monoclinic Ni5Pt4 in C2/m, monoclinic by r2SCAN meta-GGA => atomic volume 12.9 Å³/atom
monoclinic AsSc6Se5 in C2/m, monoclinic by r2SCAN meta-GGA => atomic volume 20.5 Å³/atom
tetragonal CuGe4Ni3Sr2 in P-4m2, tetragonal by r2SCAN meta-GGA => atomic volume 17.5 Å³/atom
K3PbCd2F9 in P-3m1 by r2SCAN meta-GGA => atomic volume 18.5 Å³/atom
V2FeRu in P4/mmm by r2SCAN meta-GGA => atomic volume 12.8 Å³/atom
V4AlC2S in P-6m2 by r2SCAN meta-GGA => atomic volume 11.6 Å³/atom
orthorhombic AlBa2S5Y in Cmc2_1, orthorhombic by r²SCAN+rVV10 => atomic volume 26.0 Å³/atom
W3Al in Cmcm by r2SCAN meta-GGA => atomic volume 15.6 Å³/atom
Ta6VFe in I4/mmm by r2SCAN meta-GGA => atomic volume 16.6 Å³/atom
trigonal BiSb2Y3 in P-3m1, trigonal by r²SCAN+rVV10 => atomic volume 30.1 Å³/atom
monoclinic O6RuSr3 in P2_1/c, monoclinic by r2SCAN meta-GGA => atomic volume 14.6 Å³/atom
orthorhombic AuIrTi in Cmcm, orthorhombic by r2SCAN meta-GGA => atomic volume 15.8 Å³/atom
CaAu8Al2 in C2/m by r2SCAN meta-GGA => atomic volume 18.4 Å³/atom
orthorhombic AuPd14Zn in Amm2, orthorhombic by r2SCAN meta-GGA => atomic volume 15.0 Å³/atom
AgV2Cl8 in C2/m by r²SCAN+U+rVV10 => atomic volume 26.9 Å³/atom
monoclinic Ba3GaIr2 in P2_1/c, monoclinic by r2SCAN meta-GGA => atomic volume 32.3 Å³/atom
V5Si3B in P63/mcm by r2SCAN meta-GGA => atomic volume 11.9 Å³/atom
orthorhombic ordered Sr0.375Ca0.625 in Cmmm, orthorhombic by r2SCAN meta-GGA => atomic volume 47.9 Å³/atom
monoclinic GePt in C2/m, monoclinic by r2SCAN meta-GGA => atomic volume 17.0 Å³/atom; vs expt.: GePt (Pnma): volume = 16.08 Å³/atom (diffraction)
CuAl2Se4 in P-42m by r2SCAN meta-GGA => atomic volume 23.4 Å³/atom
tetragonal Pt12Sb3Zn in P4/mmm, tetragonal by r2SCAN meta-GGA => atomic volume 16.2 Å³/atom
V4GaSnN2 in P-6m2 by r2SCAN meta-GGA => atomic volume 12.8 Å³/atom
orthorhombic CoGaY2 in Amm2, orthorhombic by r2SCAN meta-GGA => atomic volume 22.3 Å³/atom
La6Au2Al in Immm by r2SCAN meta-GGA => atomic volume 31.8 Å³/atom
monoclinic AlTe2Tl in C2/m, monoclinic by r²SCAN+rVV10 => atomic volume 32.2 Å³/atom
monoclinic CaCoO6Te in C2, monoclinic by r²SCAN+U => atomic volume 12.2 Å³/atom
AgScF5 in Immm by r2SCAN meta-GGA => atomic volume 15.3 Å³/atom
HfZnAl2 in P4/mmm by r2SCAN meta-GGA => atomic volume 16.3 Å³/atom
trigonal FeO6PoYb in P-31c, trigonal by r²SCAN+U => atomic volume 12.8 Å³/atom
orthorhombic CrIr in Pmma, orthorhombic by r2SCAN meta-GGA => atomic volume 13.4 Å³/atom
monoclinic Fe2Mg3Y4 in P2/m, monoclinic by r2SCAN meta-GGA => atomic volume 24.8 Å³/atom
BaSr2Mn2Si4O14 in C2 by r²SCAN+U => atomic volume 12.8 Å³/atom; vs expt.: volume = 12.65 Å³/atom (diffraction)